{"formula": "tetragonal Rb2TaOF5", "sg": "I4mm, tetragonal", "xc": "r2SCAN meta-GGA", "electron effective mass m* [m_0]": 18.00}
{"formula": "rhombohedral Tl3TeO3F3", "sg": "R3m, rhombohedral", "xc": "r2SCAN meta-GGA", "n-type DOS effective mass [m_0]": 0.89, "effective conduction band density of states (300 K) [per cm³]": 2.1e+19, "spacing of the two lowest CBs [eV]": 1.61, "effective mass (holes) [m_0]": 7.4, "DOS effective mass m*_DOS (holes) [m_0]": 18, "N_V (300 K) [per cm³]": 1.9e+21}
{"formula": "Ba2BiScTi2O9", "sg": "Cmmm", "xc": "r2SCAN meta-GGA", "splitting of the top two valence bands [eV]": 0.00}
{"formula": "Fe2Ge3O8", "sg": "C2/m", "xc": "HSE06 hybrid DFT", "computed VBM–CBM gap [eV]": 2.42}
{"formula": "monoclinic C7H7FN2S", "sg": "P21/c, monoclinic", "xc": "r2SCAN+rVV10", "nearest-neighbour H–N distance [Å]": 1.01, "nearest-neighbour C–H distance [Å]": 1.08, "nearest-neighbour C–N distance [Å]": 1.33, "nearest-neighbour C–F distance [Å]": 1.35, "shortest C–C distance [Å]": 1.38, "nearest-neighbour C–S distance [Å]": 1.70}
{"formula": "orthorhombic Ag3Zn2Ga", "sg": "Cmcm, orthorhombic", "xc": "r2SCAN meta-GGA", "Ga 4p PDOS per atom integrated over occupied states": 3.1, "centre of gravity of the occupied Ga 4p states with respect to the Fermi energy [eV]": -3.65}
{"formula": "tetragonal V8Co", "sg": "I4/mmm, tetragonal", "xc": "r2SCAN meta-GGA", "total magnetic moment per atom [Bohr magnetons per atom]": 0.05}
{"formula": "Ti4C2SbTe", "sg": "P-6m2", "xc": "r2SCAN meta-GGA", "N_3d(E_F) of Ti in states/(eV·Ti atom)": 0.81, "N_2p(E_F) of C in states/(eV·C atom)": 0.062, "N_5s(E_F) of Sb in states/(eV·Sb atom)": 0.018, "N_5p(E_F) of Sb in states/(eV·Sb atom)": 0.54, "N_5s(E_F) of Te in states/(eV·Te atom)": 0.010, "N_5p(E_F) of Te in states/(eV·Te atom)": 0.097}
{"formula": "BaMgCuAs2", "sg": "I-4m2", "xc": "r2SCAN meta-GGA", "average partial charge on barium by Bader partitioning [e]": 1.36, "average partial charge on magnesium by Bader partitioning [e]": 1.61, "average partial charge on copper by Bader partitioning [e]": 0.02, "average partial charge on arsenic by Bader partitioning [e]": -1.49}
{"formula": "ZnGaAl6", "sg": "P4/mmm", "xc": "r2SCAN meta-GGA", "Bader volume averaged over Zn sites [Å³]": 17.3, "Bader volume averaged over Ga sites [Å³]": 20.1, "Bader volume averaged over Al sites [Å³]": 14.9}
{"formula": "monoclinic AuSn6Se3S2", "sg": "C2/m, monoclinic", "xc": "r2SCAN+rVV10", "N(E_F) [per eV per atom]": 0.29}
{"formula": "hexagonal HoNiSn", "sg": "P-62m, hexagonal", "xc": "r2SCAN meta-GGA", "E_f [eV/atom]": -0.70}
{"formula": "hexagonal Ru5Pt", "sg": "P-62m, hexagonal", "xc": "r2SCAN meta-GGA", "Ru 4d PDOS per atom integrated over occupied states": 7.1, "centre of gravity of the occupied Ru 4d states with respect to the Fermi energy [eV]": -3.30, "Pt 5d PDOS per atom integrated over occupied states": 8.7, "centre of gravity of the occupied Pt 5d states with respect to the Fermi energy [eV]": -4.68}
{"formula": "tetragonal Hf2Ni3Ag", "sg": "P4mm, tetragonal", "xc": "r2SCAN meta-GGA", "C_abs/V of a small sphere in water (400–700 nm) [μm²/μm³]": 9.2, "C_abs/V of a small sphere in water (700–1350 nm) [μm²/μm³]": 7.7}
{"formula": "ZrFe2P2", "sg": "I4/mmm", "xc": "r2SCAN meta-GGA", "electric field gradient V_zz at P [×10²¹ V/m²]": 4.79, "phosphorus electric field gradient (EFG) asymmetry parameter": 0.00}
{"formula": "monoclinic Sr4Ge5Si2", "sg": "P2/m, monoclinic", "xc": "r2SCAN meta-GGA", "interband contribution to ε_2 at 3 eV": 10, "interband contribution to ε_2 at 5 eV": 6.7}
{"formula": "trigonal Ba3In2MoO9", "sg": "P-3m1, trigonal", "xc": "r2SCAN shifted to the HSE06 gap", "static index of refraction (electronic only)": 2.15, "electronic contribution to the dielectric constant": 4.63, "n at 589 nm": 2.23, "long-wavelength refractive-index anisotropy": 0.007, "optical anisotropy Δn (589 nm)": 0.008, "V_d": 17}
{"formula": "CsCl-type YbPd", "measured": "formation enthalpy = -132 kJ/mol (Knudsen effusion mass loss and mass spectrometry)", "xc": "r2SCAN meta-GGA", "E_f [eV/atom]": -0.83}
{"formula": "tetragonal AlCrSbO6", "sg": "P42nm, tetragonal", "xc": "r2SCAN+U", "electron effective mass m* [m_0]": 6.00}
{"formula": "CaFe3Al9", "sg": "C2/m", "xc": "r2SCAN meta-GGA", "electric field gradient V_zz at Ca [×10²¹ V/m²]": 1.31, "calcium electric field gradient (EFG) asymmetry parameter": 0.83, "size of the Ca NMR quadrupolar coupling C_Q [MHz]": 1.29, "highest Ca NQR frequency [MHz]": 0.256}
{"formula": "orthorhombic Sr2Cu5Si3", "sg": "Ibam, orthorhombic", "xc": "r2SCAN meta-GGA", "maximum ρλ over the transport axes [×10⁻¹⁶ Ω m²]": 24.6}
{"formula": "Ir8PdZnB6", "sg": "Pmmm", "xc": "r2SCAN meta-GGA", "reflectance at 450 nm [%]": 47, "reflectance at 550 nm [%]": 45, "reflectance at 633 nm [%]": 48, "reflectance at 650 nm [%]": 49}
{"formula": "monoclinic YZn11Si", "sg": "C2/m, monoclinic", "xc": "r2SCAN meta-GGA", "maximum ρλ over the transport axes [×10⁻¹⁶ Ω m²]": 19.7}
{"formula": "monoclinic KSrInAs2", "sg": "C2/m, monoclinic", "xc": "HSE06 hybrid DFT", "computed minimum vertical gap between the valence and conduction bands [eV]": 0.80, "computed E_g^SOC [eV]": 0.76}